{"formula": "ScGaN2", "sg": "R3m", "xc": "PET-OMat-S (machine-learned potential)", "V/N [Å^3/atom]": 13}
{"formula": "ZrHfCN", "sg": "P3m1", "xc": "SevenNet-l3i5 (machine-learned potential)", "V/N [Å^3/atom]": 13}
{"formula": "MgCdSe2", "sg": "P3m1", "xc": "MS2", "V/N [Å^3/atom]": 27}
{"formula": "gamma-dimagnesium silicate", "case": "at 7.5 GPa", "experiment": "Mg2SiO4 (Fd-3m) at ambient pressure: volume = 9.36 Å³/atom (diffraction)", "xc": "PET-MAD-S 1.6 (machine-learned potential)", "V/N [Å^3/atom]": 9}
{"formula": "NaNCO", "sg": "R3m", "experiment": "volume = 13.93 Å³/atom (diffraction)", "xc": "PW91", "V/N [Å^3/atom]": 15}
{"formula": "thallium bismuth diselenide", "sg": "R3̄m", "xc": "PBEsol", "V/N [Å^3/atom]": 29}
{"formula": "HfSiC₂", "sg": "R3m", "case": "-2% uniaxial strain along [0001]", "xc": "r2SCAN", "V/N [Å^3/atom]": 13}
{"formula": "fluorite-type gold dialuminide", "experiment": "volume = 18.00 Å³/atom (diffraction)", "xc": "PBE+D3", "V/N [Å^3/atom]": 18}
{"formula": "Mg₂CaAs₂", "sg": "P3̄m1", "experiment": "volume = 23.26 Å³/atom (diffraction)", "xc": "PBEsol+D3(BJ)", "V/N [Å^3/atom]": 22}
{"formula": "wurtzite zinc monosulfide", "case": "at 4 GPa", "experiment": "ZnS (P63mc) at ambient pressure: volume = 19.81 Å³/atom (diffraction)", "xc": "PBE+rVV10L+U", "V/N [Å^3/atom]": 18}
{"formula": "CsYTe2", "sg": "R-3m", "xc": "PET-OMAD-S (machine-learned potential)", "V/N [Å^3/atom]": 38}
{"formula": "In₂NP", "sg": "R3m", "xc": "PBEsol", "V/N [Å^3/atom]": 20}
{"formula": "KO3Br", "sg": "R3m", "experiment": "volume = 16.95 Å³/atom (diffraction)", "xc": "PET-OMAD-S (machine-learned potential)", "V/N [Å^3/atom]": 17}
{"formula": "Mg₂SrAs₂", "sg": "P3̄m1", "xc": "PET-OMAD-S (machine-learned potential)", "V/N [Å^3/atom]": 25}
{"formula": "Al2ScInN4", "sg": "P4mm", "xc": "PBEsol", "V/N [Å^3/atom]": 10}
{"formula": "wurtzite boron monophosphide", "experiment": "BP (F-43m): volume = 11.77 Å³/atom (diffraction)", "xc": "MACE-MPA-0+D3(BJ) (machine-learned potential)", "V/N [Å^3/atom]": 11}
{"formula": "Cs3KI4", "sg": "Pm-3m", "xc": "PET-OMAD-S (machine-learned potential)", "V/N [Å^3/atom]": 53}
{"formula": "L12 LaSn3", "sg": "Pm-3m", "experiment": "volume = 27.34 Å³/atom (diffraction)", "xc": "LDA", "V/N [Å^3/atom]": 26}
{"formula": "rock salt zinc monoxide", "sg": "Fm3̄m", "case": "at 6 GPa", "experiment": "ZnO (P63mc) at ambient pressure: volume = 11.90 Å³/atom (293 K, diffraction)", "xc": "PBEsol", "V/N [Å^3/atom]": 9}
{"formula": "indium monophosphide", "case": "-2.25% uniaxial strain along [001]", "experiment": "unstrained InP (F-43m): volume = 25.27 Å³/atom (diffraction)", "xc": "Vashishta (force field)", "V/N [Å^3/atom]": 25}
{"formula": "AlInPAs", "sg": "P3m1", "case": "-1.2% biaxial strain in the (0001) plane", "xc": "PBEsol", "V/N [Å^3/atom]": 24}
{"formula": "Ge₂STe", "sg": "R3̄m", "xc": "PET-MAD-S 1.6 (machine-learned potential)", "V/N [Å^3/atom]": 23}
{"formula": "C15 LaPt₂", "sg": "Fd3̄m", "experiment": "volume = 19.43 Å³/atom (diffraction)", "xc": "PBEsol", "V/N [Å^3/atom]": 19}
{"formula": "yttrium(III) phosphide", "sg": "Fm3̄m", "experiment": "volume = 22.57 Å³/atom (diffraction)", "xc": "PBE", "V/N [Å^3/atom]": 23}
{"formula": "Co₂IrMo", "sg": "P4/mmm", "xc": "PBE", "V/N [Å^3/atom]": 13}
{"formula": "Zn₂SSe", "sg": "P4̄m2", "case": "+3% biaxial strain in the (001) plane", "xc": "PBEsol", "V/N [Å^3/atom]": 21}
{"formula": "zinc blende beryllium selenide", "sg": "F4̄3m", "case": "at 10 GPa", "xc": "PBEsol", "V/N [Å^3/atom]": 15}
{"formula": "magnesium monoxide", "experiment": "volume = 9.35 Å³/atom (300 K, diffraction)", "xc": "PBE", "V/N [Å^3/atom]": 10}
{"formula": "Mo₃Nb", "sg": "P2/m", "xc": "SevenNet-l3i5 (machine-learned potential)", "V/N [Å^3/atom]": 16}
{"formula": "frankdicksonite (barium difluoride)", "experiment": "volume = 19.86 Å³/atom (diffraction)", "xc": "PBE", "V/N [Å^3/atom]": 21}
{"formula": "CsNaS", "sg": "P4/nmm", "case": "at 1.5 GPa", "experiment": "CsNaS (P4/nmm) at ambient pressure: volume = 30.43 Å³/atom (diffraction)", "xc": "PET-MAD-S 1.6 (machine-learned potential)", "V/N [Å^3/atom]": 28}
{"formula": "BeLiAs", "sg": "P4/nmm", "experiment": "volume = 14.57 Å³/atom (diffraction)", "xc": "LDA", "V/N [Å^3/atom]": 14}